Computed values

Crystal, Symmetry, Case, Theory, Result, expt.
In2GaAs2Sb, Imm2, "(010) surface, 6.4 Å film", r2SCAN+D3(BJ), CBM depth below vacuum 4.2 eV, -
Ga3Al3N4P2, #8, "C dopant on a P site (next to 2 Al and 2 Ga), 16.7% C", DFT-PBEsol, lattice parameter a 12.48 Å; unit-cell parameter b 3.286 Å; lattice constant c 7.969 Å; average distance from the dopant site to its 4 nearest neighbors 1.952 Å; atomic volume change ΔΩ/Ω0 -3.386 %, -
ZnCd3S4, #215, -, PET-OMat-S+D3(BJ) (machine-learned potential), excess enthalpy over a mechanical mixture of F-43m ZnS and F-43m CdS 10.22 meV atom⁻¹, -
2H-tungsten disulphide, -, "atomically thin sheet, 1 layer", rev-vdW-DF2, CBM depth below vacuum 4.0 eV, "WS2 (R3m): electron affinity 3.62 eV (film, 1 layer, inverse photoemission with UPS)"
In4Ga2PNAs4, #21, "S dopant on an As site (site 2 of 2), 25% S", DFT-PBE, lattice parameter a 5.774 Å; unit-cell parameter b 17.50 Å; lattice constant c 5.836 Å; average distance from the dopant site to its 4 nearest neighbors 2.579 Å; atomic volume change ΔΩ/Ω0 0.298 %, -
Au2CuSn, #99, -, DFT-PBE, electronic DOS in a window of about ±0.4 eV centered on the Fermi energy 0.281 states/eV per atom, -
zincblende zinc(II) sulfide(110), -, 3.8 Å film, RPBE, IP 6.1 eV, "ionisation energy 7.5 eV ((110) face, photoemission)"
Ga3PAsSb, #44, "neutral As vacancy, 30-atom cell, from the pure elements", PET-OMAD-S (machine-learned potential), E_f 2.9 eV, -
gallium antimonide(110), -, 6.5 Å film, DFT-PBE, electron work function 4.5 eV, "work function 4.76 eV (single crystal, (110) face, p-type)"
digold trisulfide, #43, -, MACE-MPA-0 (machine-learned potential), ΔHf 0.1 eV atom⁻¹, -
Ta3Nb, Cmmm, -, PET-OMAD-S (machine-learned potential), bulk elastic modulus 168 GPa, -
KLi3, Fm-3m, -, DFT (r2SCAN), calculated band gap 0.0 eV, -